[CHGNet 0.3.0 (machine-learned potential)] B-Nb2O5 (C2/c): V/N = 12.9 Å3/atom [expt.: volume = 11.91 Å³/atom (diffraction)]
[DFT (r2SCAN)] bromargyrite (silver monobromide): V/N = 24.2 Å3/atom [expt.: volume = 24.07 Å³/atom (diffraction)]
[PBE+D3(BJ)] 2H-stannic sulfide (P-3m1), uniaxial strain ε = -2.4% along [1-100]: V/N = 22.3 Å3/atom
[Stillinger-Weber (force field)] Zn2Hg2S3Se (Pmm2): V/N = 23.1 Å3/atom
[SevenNet-l3i5 (machine-learned potential)] Ag2PdSiO4 (I-4m2): V/N = 12.2 Å3/atom
[PET-MAD-S 1.6 (machine-learned potential)] Nb5VN3 (Cm), -1.5% equibiaxial strain in (001): V/N = 12.8 Å3/atom
[GFN1-xTB (tight binding)] ordered W0.5Mo0.5S2 (R3m), -1.2% equibiaxial strain in (0001) (remark: doubtful: it relaxed to a cell whose proportions differ from the given one's by over 8%): V/N = 16.8 Å3/atom
[DFT (PBEsol)] Ba2AlTaO6 (P4/mmm), -1% biaxial strain in the (001) plane: V/N = 12.7 Å3/atom
[DFT (r2SCAN)] In2AlAs2Sb (P3m1), -2.4% equibiaxial strain in (0001): V/N = 27.7 Å3/atom
[PET-MAD-S 1.6 (machine-learned potential)] Mg14AlBi (P-6m2): V/N = 22.6 Å3/atom
[DFT (PBEsol)] CaFe2P2 (I4/mmm), 2.5 GPa: V/N = 13.6 Å3/atom [expt.: CaFe2P2 (I4/mmm) at ambient pressure: volume = 14.84 Å³/atom (diffraction)]
[DFT (PBE)] ordered Ge0.7Si0.3 (R3m), uniaxial strain ε = +1.5% along [0001]: V/N = 23.1 Å3/atom
[PET-MAD-S 1.6+D3(BJ) (machine-learned potential)] Hf3SnO8 (P2/m), 3 GPa: V/N = 12.2 Å3/atom
[PET-OMat-S (machine-learned potential)] B8NAs4Sb3 (P3m1): V/N = 14.8 Å3/atom
[RPBE] Ge2Si (Fm-3m): V/N = 21.0 Å3/atom
[DFT (PBE)] Ti4NbN5 (C2/m): V/N = 9.8 Å3/atom
[DFT (PBEsol)] YSc2InN4 (Pmmm), +2% equibiaxial strain in (100): V/N = 12.7 Å3/atom
[PET-MAD-S 1.6 (machine-learned potential)] platinum monogermanide (PtGe) (P213): V/N = 16.5 Å3/atom [expt.: PtGe (Pnma): volume = 16.14 Å³/atom (diffraction)]
[Stillinger-Weber (force field)] Zn4Se2TeS (Amm2): V/N = 23.6 Å3/atom
[PET-OMat-S (machine-learned potential)] NaH2N (I-4), at 2 GPa: V/N = 11.3 Å3/atom [expt.: NaH2N (Fddd) at ambient pressure: volume = 11.79 Å³/atom (diffraction)]
[rVV10] ordered GeS0.5Te0.5 (P4/mmm), 1.5 GPa: V/N = 24.5 Å3/atom
[DFT (PBE)] Be3AlPBi2 (P-6m2), at 2 GPa: V/N = 19.5 Å3/atom
[DFT (PBE)] wolframite indium orthotantalate: V/N = 12.5 Å3/atom [expt.: volume = 11.98 Å³/atom (diffraction)]
[PET-OMAD-S (machine-learned potential)] CuAsO2 (P3m1), 4 GPa: V/N = 12.7 Å3/atom
[DFT (PBEsol)] Ga3AlIn2N6 (P31m), uniaxial strain ε = +1.5% along [1-100]: V/N = 12.6 Å3/atom
[DFT (PBEsol)] Co7Cu (C2/m), -0.5% uniaxial strain along [001]: V/N = 10.6 Å3/atom
[DFT (r2SCAN)] Bi2FeAlO6 (R3), +1% equibiaxial strain in (0001) (remark: not the ground state): V/N = 12.0 Å3/atom
[DFT (PBE)] Ga5AlSbAs5 (Pm): V/N = 24.8 Å3/atom
[DFT (PBE)] In6Se7 (P21/m), uniaxial strain ε = -2% along [100]: V/N = 27.0 Å3/atom [expt.: unstrained In6Se7 (P21): volume = 25.55 Å³/atom (diffraction)]
[PET-MAD-S 1.6 (machine-learned potential)] MgCu2TiO4 (C2/m), +3% equibiaxial strain in (100): V/N = 11.9 Å3/atom
[PET-OMat-S (machine-learned potential)] ZrTaNbN3 (Amm2), -0.75% uniaxial strain along [100]: V/N = 11.2 Å3/atom
[MACE-MPA-0 (machine-learned potential)] LuMn4Al8 (I4/mmm), 8 GPa: V/N = 13.9 Å3/atom